First-principles data

According to vdW-DF3-opt1, Ti4AgAl5 (P4/mmm) (under uniaxial strain of +2.4% in the [001] direction) has an average DOS within approximately ±0.2 eV of the Fermi level of 0.737 states/eV per atom, a strain energy E_s of 2.449 meV/atom and a uniaxial stress (tension positive) of 2.135 GPa.

According to WC, TaMnPt2 (I4/mmm) has a magnetization M of 0.67 μB per atom.

At the PBEsol level, Cd3SbCl3 (Pm-3m) (remark: without LO-TO splitting) shows a highest phonon wavenumber at q = 0 (without LO–TO splitting) of 178 cm^-1.

At the PET-MAD-S 1.6 (machine-learned potential) level, Cd2SnSe3S (Cm) (under uniaxial strain of +2.4% in the [001] direction) shows a strain energy E_s of 2.003 meV/atom and a uniaxial stress (tension positive) of 0.930 GPa.

According to PBEsol, MgCd3Zn2Te6 (P3m1) has a C13 of 28.29 GPa, a C33 of 78.91 GPa, a C44 of 12.17 GPa, a Poisson's ratio ν_H in the Hill approximation of 0.341, a longitudinal wave speed c_L in a polycrystal of 3.390 km s⁻¹ and a transverse sound velocity v_t of the polycrystalline aggregate of 1.666 km s⁻¹.

At the LDA level, AuAsO2 (C2/m) shows a m_e* of 0.46 m0.

At the HSE06+D3 level, C9H11NS3 (P1) shows a calculated minimum direct band gap of 3.958 eV and a hole effective mass (harmonic mean over directions) of 3.382 m0.

According to SevenNet-0 (machine-learned potential), RuCo4Ni3 (Pmm2) has a wavenumber of the lowest-lying optical phonon at the Brillouin zone centre (negative if imaginary) of 59.37 cm^-1.

According to PBEsol, Ti3Co4Rh (R-3m) has a C33 of 331.5 GPa, a C44 of 55.50 GPa, a Poisson's ratio ν_H in the Hill approximation of 0.372, a longitudinal wave speed c_L in a polycrystal of 5.995 km s⁻¹, a transverse sound velocity v_t of the polycrystalline aggregate of 2.705 km s⁻¹ and a Debye temperature (elastic) of 393.7 K.

According to r2SCAN, Sr3LaRuZnO8 (Amm2) (ε_biax = +1.6% in the (100) plane, all other strains zero) has a maximum site-projected spin moment of 2.024 μ_B, a strain energy E_s of 5.790 meV/atom and an average of the two in-plane principal stresses (tension taken as positive) of 4.313 GPa.

At the PBEsol level, CsMnBr3 (P63/mmc) (+2% biaxial strain in the (0001) plane, other dimensions held) (remark: not the ground state) shows a maximum site-projected spin moment of 4.374 μ_B, a magnetocrystalline anisotropy energy E_MCA (positive favors an easy axis) of -0.027 meV/atom, a magnetocrystalline anisotropy energy per unit volume (positive values favor an easy axis) of -0.134 MJ/m³, a μ_orb of the most magnetic element of 0.011 μ_B, a strain energy E_s of 2.389 meV/atom and an average of the two in-plane principal stresses (tension taken as positive) of 0.612 GPa. Experiment gives unstrained CsMnBr3 (P63/mmc) an ordered moment of 3.3 μB (for Mn, neutron diffraction).

At the PBEsol level, PbMg5Se6 (C2/m) shows a static k value of 24.9.

According to HSE06, MgCdSTe (Amm2) has a calculated band-gap energy of 0.00 eV.

According to SevenNet-l3i5 (machine-learned potential), Cu5AuSn2 (Amm2) (-2.25% biaxial strain in the (001) plane) has an atomic volume of 15.5 Å³/atom.

At the PBEsol level, Ni2Co4Al3 (P-3m1) shows a magnetization M of 0.45 μB per atom.

At the MACE-MPA-0 (machine-learned potential) level, AuMnS2 (C2/c) shows a polycrystalline shear modulus in the Voigt-Reuss-Hill approximation of 21.43 GPa, a Young's modulus (Voigt–Reuss–Hill average) of 51.68 GPa, a Poisson's ratio ν_H in the Hill approximation of 0.206, a longitudinal wave speed c_L in a polycrystal of 2.911 km s⁻¹, a transverse sound velocity v_t of the polycrystalline aggregate of 1.772 km s⁻¹ and a Debye temperature (elastic) of 217.5 K.